PET-OMAD-S (machine-learned potential) gives Cs2YBiS4 (P2/m, monoclinic) a volume of 28.7 Å3/atom.

r²SCAN predicts that NbMoIr6 (P-6m2, hexagonal) (uniaxially strained by +2.4% along [1-100]) has a volume of 14.9 Å3/atom.

rVV10 gives C11H12FIN4O3 (P1, triclinic) (pressurized to 0.5 GPa) a volume of 9.5 Å3/atom. Experimentally, C11H12FIN4O3 (P1) at ambient pressure has a volume of 10.30 Å³/atom (293 K, diffraction).

PET-OMat-S (machine-learned potential) predicts that Sr2CaNAs (P4/mmm, tetragonal) has a volume of 25.2 Å3/atom.